DFT results

We ran GGA-PBE on CrCoCuGa (P4mm) (at 12 GPa) and found that its unit-cell parameter a is 2.847 Å, its lattice parameter c is 5.817 Å, its mass density is 8.600 g cm⁻³, its ⟨d_NN⟩ is 2.436 Å and its mean distance d_avg of the 10 nearest atoms from the Co site is 2.507 Å.
When TiHfN (Pmn21, No. 31) (+1.2% uniaxial deformation along [010]) is calculated with GGA-PBE (remark: doubtful: the average over energy may be far from the value at the Fermi level itself, and can even change the other way), the density of states within about 0.2 eV of the Fermi energy is 0.474 states/eV per atom.
When tetranickel nitride (Pm-3m, No. 221) is calculated with r²SCAN, the magnetic moment per atom is 0.38 μ_B/atom.
We ran GGA-PBE on Co12MoNb3 (P4/mmm, No. 123) (under biaxial strain of +2% in the (001) plane) and found that its out-of-plane strain normal to (001) is -1.797 %.
We ran MACE-MPA-0 (machine-learned potential) on Hf3SrO6 (P4/mmm, No. 123) and found that its cell volume per atom is 13.9 Å^3/atom.
When a two-dimensional crystal of gallium selenide (under an in-plane biaxial strain of +1%) is calculated with DFT-LDA (remark: without LO-TO splitting), the ω_max(Γ) is 312 cm-1.
In the lab, unstrained BaZr0.5Sn0.5O3 (alloy, Pm-3m) shows a band gap of 4.2 eV (UV-vis diffuse reflectance at room temperature). When SnZrBa2O6 (P4/mmm, No. 123) (+1% biaxial strain parallel to (001), zero out-of-plane strain) is calculated with GGA-PBE, the calculated band gap is 2.19 eV.
When ZrHfN2 (C2/m, No. 12) (C2/m atomic arrangement with 50% mixed pairs) is calculated with GGA-PBE, the cell volume per atom is 11.9 Å^3/atom.
As measured, unstrained SiO2 (P6222) has a volume of 13.23 Å³/atom (diffraction). We ran PET-OMat-S+D3(BJ) (machine-learned potential) on high quartz (silica) (under biaxial strain of -3% in the (0001) plane) and found that its cell volume per atom is 13.5 Å^3/atom.
When PdCs2C2 (P-3m1) is measured, the highest zone-centre phonon is 1841 cm⁻¹ (powder, Raman). We ran GGA-PBEsol on PdCs2C2 (P-3m1, No. 164) (remark: without LO-TO splitting) and found that its ω_max(Γ) is 1824 cm-1.
When Sn2SiGe3 (P3m1) (+2% biaxial strain in the (0001) plane) is calculated with PET-MAD-S 1.6 (machine-learned potential), the cell volume per atom is 27.1 Å^3/atom.
When NiCoGeSi (Pm, No. 6) is calculated with LDA (VWN), the density of states within about 0.2 eV of the Fermi energy is 0.366 states/eV per atom.
When lead iron tantalate (P4/mmm, No. 123) (under biaxial strain of +1.6% in the (001) plane) is calculated with DFT-LDA (remark: not the ground state), the magnetic moment per atom is 0.34 μ_B/atom.
We ran GGA-PBEsol on Fe2Ni (Fm-3m, No. 225) (remark: without LO-TO splitting) and found that its ω_max(Γ) is 274 cm-1.
When HgCaH3 (R3c, No. 161) is calculated with PBE+D3(BJ) (remark: doubtful: it includes the strain energy of another functional's geometry), the ΔE_f is -0.08 eV/atom.
When platinum diantimonide (Pa-3, No. 205) (at the lattice parameters of PtBi2) is calculated with GGA-PBEsol, the density of states within about 0.4 eV of the Fermi energy is 0.277 states/eV per atom.
Measurements on unstrained Te (P3121) find a volume of 33.94 Å³/atom (diffraction). We ran GGA-PBE on tellurium-I (under biaxial strain of +0.75% in the (10-10) plane) and found that its cell volume per atom is 35.3 Å^3/atom.
When manganese diboride (P6/mmm, No. 191) is calculated with GGA-PBE (remark: not the ground state; without LO-TO splitting), the ω_max(Γ) is 871 cm-1.
We ran GGA-PBE on SnGeTe2 (Imma, No. 74) and found that its cell volume per atom is 29.9 Å^3/atom.
When PdZrSi2 (Pmn21, No. 31) is calculated with PET-OMat-S (machine-learned potential), the ΔE_f is -0.63 eV/atom.
When InAl2P3 (P3m1) (+3.6% shear strain between [0001] and [1-100]) is calculated with HSE, the calculated minimum vertical band gap is 2.521 eV.
When AlGa3O6 (Cm, No. 8) (-1% uniaxial deformation along [001]) is calculated with GFN1-xTB (tight binding), the strain energy E_s is 0.630 meV atom⁻¹ and the uniaxial stress σ (positive in tension) is -1.827 GPa.
Experimentally, PbSnO3 (Fd-3m) has a volume of 15.39 Å³/atom (diffraction). When cubic perovskite lead metastannate is calculated with r²SCAN, the cell volume per atom is 13.5 Å^3/atom.
When a sheet of InSe is calculated with GGA-PBE, the conduction band minimum below the vacuum level is 4.56 eV.
When ZnSe (P63mc) is measured, the volume is 22.39 Å³/atom (diffraction). We ran PW91 on wurtzite zinc selenide (P63mc, No. 186) and found that its cell volume per atom is 23.4 Å^3/atom.
When manganese disilicide (Fm-3m, No. 225) is calculated with DFT-LDA, the magnetic moment per atom is 0.00 μ_B/atom.
When AgInRbKCl6 (F-43m, No. 216) is calculated with GGA-PBEsol, the average electron effective mass is 0.26 m_0.
Measurements on unstrained CuBr (F-43m) find a band gap of 3.08 eV (direct). When copper(I) bromide (P63mc, No. 186) (at the lattice parameters of CuCl) is calculated with GGA-PBE, the calculated band gap is 0.79 eV.
We ran PET-OMat-S (machine-learned potential) on WTaC (P3m1, No. 156) and found that its ΔE_f is -0.36 eV/atom.
Experiment gives LuF3 (Pnma) a highest zone-centre phonon of 528 cm⁻¹ (295 K, polarized Raman). When lutetium fluoride (P-3m1, No. 164) is calculated with SevenNet-0 (machine-learned potential) (remark: without LO-TO splitting), the ω_max(Γ) is 446 cm-1.
When AlBNAs (P3m1) is calculated with r²SCAN, the calculated band gap is 0.00 eV.
When selenium (C2/m, No. 12) is calculated with r²SCAN+rVV10 (remark: doubtful), the density of states within about 0.2 eV of the Fermi energy is 0.105 states/eV per atom.